crystal, space group, system, theory, calculated E_gap [eV], observed
defect chalcopyrite CdIn₂Te₄, "I-4, No. 82", -, AM05, 0.9, band gap 1.27 eV (optical absorption)
ScMn₂AlC, "P4/mmm, No. 123", without spin polarization, MS2, 0.0, -
cubic LaAlO₃, -, +3% uniaxial strain parallel to [111], GW (G0W0@PBE), 4.7, "unstrained LaAlO3 (perovskite, R-3c): band gap 5.6 eV"
TiSiO₄, "Imm2, No. 44", -, HSEsol, 5.6, -
Li6S2ClI, P4/mmm, -, PBE+D3(BJ), 3.6, -
half-Heusler TaFeSb, "F-43m, No. 216", -, DFT-HSE06, 1.6, band gap 0.53 eV (room-temperature FTIR reflectance)
ordered Mg₀.₅Zn₀.₅O, "Pmc2₁, No. 26", "+3% strain along [100], no Poisson relaxation", DFT-PBEsol, 1.9, "Mg0.5Zn0.5O (alloy, P63mc): band gap 4.5 eV (film)"
Ge₂Ga₂O₅, "P-3m1, No. 164", at 0.5 gigapascals, GW (G0W0@PBE), 1.0, -
Ba₂ZrSnO₆, "Fm-3m, No. 225", -, AM05, 3.7, "BaZr0.5Sn0.5O3 (alloy, Pm-3m): band gap 4.2 eV (UV-vis diffuse reflectance at room temperature)"
Zr4TaC5, I4/mmm, "+1.6% uniaxial strain along [100], other dimensions held", DFT-PBE, 0.0, -
In₅C₃N, "P6₃mc, No. 186", -, DFT-r2SCAN, 0.0, -
LaSc₆AlN₈, "Pmm2, No. 25", -, DFT-PBE, 0.0, -